Benchmark for CsYbS2 (R-3m)

### Lattice constant c
| source | value | notes |
|---|---|---|
| expt. | 23.914 Å | - |
| hybrid DFT (HSE06) | 24.01 Å | calculated |

### Lattice constant a
| source | value | notes |
|---|---|---|
| expt. | 4.022 Å | - |
| hybrid DFT (HSE06) | 4.012 Å | calculated |